{"formula": "scandium aluminate", "sg": "C2/m", "xc": "rigid-ion Morse (force field)", "volume [Å³ per atom]": 10.4, "measured": "ScAlO3 (Pnma): volume = 9.30 Å³/atom (diffraction)"}
{"formula": "TaSbV2O10", "sg": "P4", "xc": "DFT-PBE", "theoretical band gap [eV]": 1.60}
{"formula": "sodium tin arsenide (NaSn2As2)", "sg": "R-3m", "xc": "r2SCAN+rVV10", "density of states within about 0.2 eV of the Fermi level [states/eV per atom]": 0.288}
{"formula": "PbSi7C8", "sg": "P3m1", "case": "at 10 GPa", "xc": "DFT-PBEsol", "volume [Å³ per atom]": 10.7}